{"formula": "trigonal Ti4SnSe6Te4", "sg": "P3m1, trigonal", "xc": "rev-vdW-DF2", "mean density of states in a window of roughly ±0.4 eV centred on E_F [states/eV per atom]": 0.523}
{"formula": "tetragonal W2Mo5", "sg": "I4/mmm, tetragonal", "xc": "DFT (LDA)", "mean density of states in a window of roughly ±0.2 eV centred on E_F [states/eV per atom]": 0.592}
{"formula": "C6F4S4", "sg": "P21/c", "xc": "rVV10", "electron effective mass m* [m0]": 1.35}
{"formula": "rhombohedral LiLuS2", "sg": "R-3m, rhombohedral", "case": "-3% (0001) biaxial strain", "xc": "PET-OMat-S (machine-learned potential)", "cell volume per atom [Å³ per atom]": 18.6}
{"formula": "monoclinic Ti2PtSe6", "sg": "C2/m, monoclinic", "case": "under 6 GPa pressure", "xc": "r2SCAN+D3(BJ)", "cell parameter a [angstrom]": 15.06, "cell length b [angstrom]": 3.520, "unit cell dimension c [angstrom]": 7.032, "density [g/cc]": 7.094, "⟨d_NN⟩ [angstrom]": 2.502}
{"formula": "stannite-type Cu2HgSiTe4", "case": "under 3 GPa pressure", "xc": "DFT-r2SCAN", "cell volume per atom [Å³ per atom]": 26.7}
{"formula": "monoclinic C7H5BrO2", "sg": "P2_1, monoclinic", "xc": "rVV10", "electron effective mass m* [m0]": 4.14}
{"formula": "triclinic C18H10Cl2O2S2", "sg": "P-1, triclinic", "xc": "r2SCAN+D3(BJ)", "remark": "doubtful", "reciprocal of the direction-averaged inverse hole effective mass [m0]": 5.751}
{"formula": "tetragonal K2CaBr4", "sg": "I4/mmm, tetragonal", "case": "with the lattice vectors of Rb2CaBr4", "xc": "DFT-r2SCAN", "computed band gap E_g [eV]": 4.59}
{"formula": "Ba2CuSi2O7", "sg": "P-421m", "case": "at 2 GPa", "xc": "DFT-HSE06", "cell parameter a [angstrom]": 8.271, "unit cell dimension c [angstrom]": 5.253, "density [g/cc]": 4.679, "⟨d_NN⟩ [angstrom]": 1.812, "minimum first-shell distance around O [angstrom]": 1.598, "largest O–ligand distance in the first coordination shell [angstrom]": 1.668, "experiment": "Ba2CuSi2O7 (P-421m) at ambient pressure: a = 8.284, c = 5.313 Å (diffraction)"}
{"formula": "rhombohedral Ge4SO7", "sg": "R3, rhombohedral", "xc": "DFT-PBEsol", "computed smallest valence-to-conduction band gap at the same k-point [eV]": 0.611}
{"formula": "rhombohedral Y3AlO6", "sg": "R3, rhombohedral", "case": "under 12 GPa pressure", "xc": "HSE06@PBE", "computed smallest valence-to-conduction band gap at the same k-point [eV]": 6.491}
{"formula": "triclinic C14N2H6SeS", "sg": "P1, triclinic", "xc": "DFT (LDA)", "computed band gap E_g [eV]": 1.46}
{"formula": "hexagonal HfPo", "sg": "P6_3/mmc, hexagonal", "xc": "DFT-PBEsol", "mean density of states in a window of roughly ±0.2 eV centred on E_F [states/eV per atom]": 0.318, "Voigt–Reuss–Hill shear modulus [GPa]": 59.72, "Hill-averaged Young's modulus [GPa]": 148.3, "elastic stiffness constant C11 [GPa]": 144.0, "elastic stiffness constant C12 [GPa]": 56.92, "elastic stiffness constant C13 [GPa]": 73.61}
{"formula": "cubic FeSi", "sg": "Pm-3m, cubic", "case": "-1.5% uniaxial deformation along [001]", "xc": "MS2", "cell volume per atom [Å³ per atom]": 10.2}
{"formula": "tetragonal WRu3CoSi5", "sg": "P4mm, tetragonal", "case": "-1.2% (001) biaxial strain", "xc": "DFT-HSE06", "mean density of states in a window of roughly ±0.2 eV centred on E_F [states/eV per atom]": 0.368, "elastic strain energy [meV per atom]": 6.199, "average in-plane stress (tensile positive) [GPa]": -6.803}
{"formula": "Ta6FeP2", "sg": "P-62m", "xc": "DFT (LDA)", "mean density of states in a window of roughly ±0.2 eV centred on E_F [states/eV per atom]": 0.715}
{"formula": "tetragonal Mn2Fe3Rh2Ni3", "sg": "P4/mmm, tetragonal", "xc": "DFT-PBEsol", "cell volume per atom [Å³ per atom]": 11.4}
{"formula": "Ta7Ru", "sg": "Im-3m", "xc": "PET-OMat-S (machine-learned potential)", "K_0 [GPa]": 202}
{"formula": "Ba2Zn2GeSn", "sg": "P-6m2", "case": "+3% uniaxial strain along [0001], other dimensions held", "xc": "SevenNet-l3i5 (machine-learned potential)", "elastic strain energy [meV per atom]": 3.420, "σ (uniaxial, tension positive) [GPa]": 1.192}
{"formula": "triclinic C22H10Cl4N2", "sg": "P-1, triclinic", "case": "under 6 GPa pressure", "xc": "HSE06+D3", "cell parameter a [angstrom]": 6.555, "cell length b [angstrom]": 8.149, "unit cell dimension c [angstrom]": 8.258, "density [g/cc]": 1.983, "⟨d_NN⟩ [angstrom]": 1.231, "minimum first-shell distance around C [angstrom]": 1.077}
{"formula": "PtCo4Ni", "sg": "P3m1", "xc": "MACE-MPA-0 (machine-learned potential)", "K_0 [GPa]": 206}
{"formula": "monoclinic Na3TaF8", "sg": "C2/c, monoclinic", "xc": "DFT-r2SCAN", "cell volume per atom [Å³ per atom]": 12.1, "experiment": "volume = 12.28 Å³/atom (153 K, diffraction)"}
{"formula": "rhombohedral Mg3ZnV2O8", "sg": "R-3m, rhombohedral", "case": "+1.2% uniaxial deformation along [0001]", "xc": "DFT-r2SCAN", "cell parameter a [angstrom]": 5.899, "unit cell dimension c [angstrom]": 14.52, "density [g/cc]": 4.191, "⟨d_NN⟩ [angstrom]": 1.894, "minimum first-shell distance around Zn [angstrom]": 2.097, "largest Zn–ligand distance in the first coordination shell [angstrom]": 2.097}